Computed values

Q: What does r2SCAN+D3(BJ) give for SnSSe [Pmn2₁] (remark: without LO-TO splitting)?
A: The ω_max(Γ) is 324 1/cm.

Q: What does r2SCAN meta-GGA give for ordered Ga₀.₂₅Al₀.₇₅N [C2/m] (-0.5% biaxial strain in the (001) plane)?
A: The theoretical bandgap energy is 3.95 eV.
In experiments on Ga0.25Al0.75N (alloy, wurtzite, P63mc), the band gap is 5.25 eV (film, 300 K, deep-UV photoluminescence).

Task: estimate the r2SCAN+D3(BJ) result for Cu₂Ga₃ [P-3m1] (+2.25% uniaxial strain along [0001]).
Answer: D(E) averaged from about 0.2 eV below to about 0.2 eV above E_F 0.337 states/eV per atom

Task: estimate the r2SCAN meta-GGA result for NaIH₆ [R-3m].
Answer: lowest zone-center optical phonon frequency (negative if imaginary) -80.97 1/cm, direction-averaged optical dielectric constant 4.718 and zero-frequency electronic refractive index (directional average) 2.172